formula & space group & system & method & remark & result & observed \\
\hline
Tl$_{2}$Ga$_{2}$AlSb$_{5}$ & R3m, No. 160 & - & MVS & - & computed smallest direct gap 0.536 eV & - \\
SnGe$_{3}$S$_{2}$Se$_{2}$ & R3m, No. 160 & -1.5% biaxial strain in the (0001) plane & HSE06 & doubtful: it relaxed to a cell whose proportions differ from the given one's by over 8% & volume 23.5 Å³ per atom & - \\
TaNbSi$_{3}$C$_{5}$ & P3m1, No. 156 & at 4.5 GPa & LDA & - & computed band gap 0.00 eV & - \\
ScSb$_{3}$Se$_{3}$Te$_{3}$ & Pm, No. 6 & - & r2SCAN+rVV10+SOC & - & volume 29.6 Å³ per atom & - \\
Mg$_{4}$GeSe$_{4}$S & Cm, No. 8 & - & PBEsol & - & density 4.283 g/cm³; mean distance to the nearest neighbour 2.659 Å; lattice constant a 12.13 Å; lattice constant b 5.454 Å; lattice constant c 8.578 Å; β of the conventional cell 135.0 ° & - \\
L12 FePd$_{3}$ & - & +4.5% biaxial strain in the (110) plane & PBEsol & - & density of states within about 0.2 eV of the Fermi level 0.918 states/eV per atom; mean Fermi velocity 2.914 10⁵ m/s; spin polarisation near the Fermi level -49.19 %; largest spin moment on one atom 3.373 μB; energy relative to the unstrained cell 57.55 meV/atom; mean in-plane stress, positive in tension 13.66 GPa & unstrained FePd3 (Cu3Au (L1_2) type, ordered, Pm-3m): ordered moment = 3 μB (for Fe, extrapolated to 0 K, neutron diffraction and magnetization) \\
NiPtSb$_{2}$ & P$\bar{3}$m1, No. 164 & - & LDA (VWN) & - & density of states within about 0.4 eV of the Fermi level 0.539 states/eV per atom & - \\
CuFe$_{2}$IO$_{6}$ & R3, No. 146 & - & PBEsol & without LO-TO splitting & highest zone-center phonon frequency 566 cm⁻¹ & - \\
AgAlCl3Br & P1 & - & r2SCAN & - & static dielectric constant 4.8 & - \\
ZnLaPtAu & R3m, No. 160 & - & PET-MAD-S 1.6 (machine-learned potential) & - & lowest optical phonon at the zone centre (negative if imaginary) 78.93 cm⁻¹ & - \\
YRhNi & Imma, No. 74 & - & r2SCAN & - & electron-phonon coupling constant λ 0.411; electrons' mean free path at 300 K 4.405 nm & - \\
Zr3Ti3Ge2Sb & P-62m & - & r2SCAN & - & density of states within about 0.2 eV of the Fermi level 0.421 states/eV per atom & - \\
AlBN$_{2}$ & Cm, No. 8 & +1.5% biaxial strain in the (001) plane, other dimensions held & HSE06 & - & computed smallest direct gap 4.752 eV & - \\
BaPtBiO$_{6}$ & P312, No. 149 & +1% uniaxial strain along [11-20], other dimensions held & MACE-MPA-0 (machine-learned potential) & without LO-TO splitting & highest zone-center phonon frequency 560 cm⁻¹ & - \\
KNbS$_{2}$ & P6$_{3}$/mmc, No. 194 & - & r2SCAN & - & formation energy -1.40 eV per atom & - \\
magnesium carbodiimide (MgCN$_{2}$) & R$\bar{3}$m, No. 166 & -1% biaxial strain in the (11-20) plane & PBEsol & - & lowest optical phonon at the zone centre (negative if imaginary) 258.8 cm⁻¹ & - \\
zinc metasilicate (ZnSiO$_{3}$) & Amm2, No. 38 & - & HSE06 & - & volume 13.1 Å³ per atom & ZnSiO3 (C2/c): volume = 11.05 Å³/atom (diffraction) \\
2H-niobium disulphide & P6$_{3}$/mmc, No. 194 & - & rev-vdW-DF2 & - & volume 19.1 Å³ per atom & - \\
Ta$_{3}$Cr$_{2}$ & R$\bar{3}$m, No. 166 & - & PBEsol & - & volume 15.1 Å³ per atom & - \\
BeZn2Se2Te & P3m1 & - & HSE06 & - & computed band gap 2.32 eV & - \\
Ti$_{2}$SiC & R3m, No. 160 & - & PBEsol & - & elastic Debye temperature 758.3 K & - \\
PSN (Pb$_{2}$ScNbO$_{6}$) & R$\bar{3}$, No. 148 & - & HSE06 & - & computed smallest direct gap 3.865 eV & Pb2ScNbO6 (alloy, Pm-3m): band gap = 3.2 eV (optical absorption edge) \\
MgTlInSnS$_{4}$ & I222, No. 23 & - & r2SCAN+rVV10 & - & hole mass (harmonic mean over directions) 0.489 m_e & - \\
Ga$_{4}$NP$_{2}$As & Pmm2, No. 25 & - & r2SCAN & - & formation energy -0.39 eV per atom & - \\